* SiWO5 in I4mm, no. 107: GGA-PBE ρ 4.595 g/cm3, mean nearest-neighbour (NN) spacing 1.727 Å, unit-cell parameter a 4.951 Å, lattice constant c 8.609 Å, average distance from the Si site to its 5 nearest neighbors 1.716 Å
* Mg3O2Te in P-3m1: GGA-PBE mean atomic volume 14.7 A^3/atom
* NbMoCo6 in P-6m2: GGA-PBE degree of spin polarisation around E_F 4.64 %, highest spin moment of any atom 0.437 μB
* ScNbAs2Cl2 in P-6m2, no. 187: LAK near-Fermi-level density of states (DOS, window half-width ≈ 0.2 eV) 0.576 states/eV per atom
* Ru2FeTa in Fm-3m, no. 225: GGA-PBEsol ρ 12.82 g/cm3, mean nearest-neighbour (NN) spacing 2.643 Å, unit-cell parameter a 6.104 Å, average distance from the Ta site to its 8 nearest neighbors 2.643 Å
* TiVGe2Si2 in C2, no. 5, +3.6% shear strain between [010] and [100]: RPBE near-Fermi-level density of states (DOS, window half-width ≈ 0.2 eV) 0.361 states/eV per atom
* Pb2CrO4 in I4_1/acd, no. 142: r²SCAN total magnetic moment per atom 0.00 μ_B/atom
* HgZnCl4, 2D sheet: GGA-PBE computed energy gap 2.63 eV
* cubic KCdF3: DFT-LDA computed energy gap 2.88 eV
* HfPtS2Se2 in Pm: GW (G₀W₀@PBE) computed minimum direct band gap 1.394 eV
* Ge3Si3N8 in Pm, at 6 GPa: MACE-MPA-0 (machine-learned potential) mean atomic volume 11.3 A^3/atom
* Ba3Si6N2O12 in P-3, no. 147, +2% uniaxial strain along [1-100]: GGA-PBE computed minimum direct band gap 5.109 eV
* wurtzite CdS in P6_3mc, no. 186, +2% uniaxial strain along [11-20], other dimensions held: GGA-PBEsol (remark: doubtful) relative permittivity ε_r (electronic contribution, averaged over directions) 6.329, directionally averaged long-wavelength refractive index 2.516 [measured: unstrained CdS (P63mc): refractive index 2.5 (visible spectrum); unstrained CdS (wurtzite, P63mc): electronic permittivity 5.32 (298 K)]
* AuAsSSe in R3m, no. 160, at 3 GPa: GGA-PBEsol unit-cell parameter a 3.697 Å, lattice constant c 22.51 Å, ρ 7.160 g/cm3, mean nearest-neighbour (NN) spacing 2.350 Å, average distance from the As site to its 6 nearest neighbors 2.576 Å
* Cu2InAlTe4 in I-4, no. 82, +2.4% uniaxial strain along [110], other dimensions held: GGA-PBEsol computed minimum direct band gap 0.420 eV
* TiCoNiSi6 in I4mm, +1.5% uniaxial strain along [100]: GGA-PBE lattice constant c 19.05 Å, ρ 4.293 g/cm3, mean nearest-neighbour (NN) spacing 2.357 Å, shortest center-to-vertex distance in the Co coordination polyhedron 2.274 Å, longest Co–neighbour distance in the first coordination sphere 2.352 Å, mean ε_trans -0.430 %
* Ga2AlPAs2 in I-4m2, no. 119: GFN1-xTB (tight binding) elastic constant C44 39.11 GPa, ν_VRH 0.288, hardness (Vickers, empirical estimate) 4.733 GPa, polycrystalline longitudinal sound velocity 4.981 km s⁻¹, speed of sound (shear waves, polycrystal) 2.719 km s⁻¹, elastic Debye temperature θ_D 319.0 K
* CsYCdSe3 in Cmcm, no. 63, -1% biaxial strain in the (010) plane: PET-OMAD-S (machine-learned potential) mean atomic volume 30.1 A^3/atom [measured: unstrained CsYCdSe3 (Cmcm): volume 30.91 Å³/atom (153 K, diffraction)]
* K3ZnCl5 in I4/mcm, no. 140: HSE06@PBE computed energy gap 5.68 eV
* TiHfC2 in R-3m, no. 166: GGA-PBE near-Fermi-level density of states (DOS, window half-width ≈ 0.2 eV) 0.147 states/eV per atom
* Co5Pt2Cu in P3m1, no. 156: EAM (force field) mean atomic volume 12.0 A^3/atom
* SnSiO4 in P2_1, no. 4: rSCAN m_e* 0.57 m_e
* cubic perovskite SrTiO3, +1.5% biaxial strain in the (001) plane: DFT-LDA mean atomic volume 11.8 A^3/atom [measured: unstrained SrTiO3 (Pm-3m): volume 11.91 Å³/atom (diffraction)]
* Cr2I2ClBr3, 2D sheet, -0.5% biaxial strain in its plane: HSE (remark: doubtful) IP 7.18 eV
* Sr2ZrNbO6 in P4/mmm, no. 123: GGA-PBEsol near-Fermi-level density of states (DOS, window half-width ≈ 0.2 eV) 0.205 states/eV per atom
* VNbO4 in Cmmm, no. 65, at 16 GPa: GGA-PBE total magnetic moment per atom 0.29 μ_B/atom
* AgPb3 in I4/mmm, no. 139, -1.5% biaxial strain in the (100) plane: GGA-PBE near-Fermi-level density of states (DOS, window half-width ≈ 0.2 eV) 0.433 states/eV per atom, Fermi velocity averaged over the Fermi surface 9.384 10⁵ m/s, energy difference ΔE with respect to the unstrained lattice 1.272 meV/atom, avg. in-plane stress (+ = tension) -0.434 GPa
* fluorite-type Al2Cu in Fm-3m, at 20 GPa: GGA-PBE near-Fermi-level density of states (DOS, window half-width ≈ 0.2 eV) 0.264 states/eV per atom, Fermi velocity averaged over the Fermi surface 11.57 10⁵ m/s
* YAlO3 in R-3c, no. 167: PET-OMat-S (machine-learned potential) mean atomic volume 10.4 A^3/atom [measured: YAlO3 (P63/mmc): volume 12.34 Å³/atom (diffraction)]
* trigonal Te in P3221, +1.6% uniaxial strain along [11-20]: DFT-LDA energy difference ΔE with respect to the unstrained lattice 0.621 meV/atom, uniaxial stress σ (positive in tension) 0.517 GPa
* MgHgZnS3 in P3m1, no. 156: PET-MAD-S 1.6 (machine-learned potential) minimum optical phonon frequency ω_min at the Γ point (imaginary modes negative) -87.61 cm⁻¹
* Cd5ZnTe6 in P3m1, no. 156: DFT-LDA mean atomic volume 32.1 A^3/atom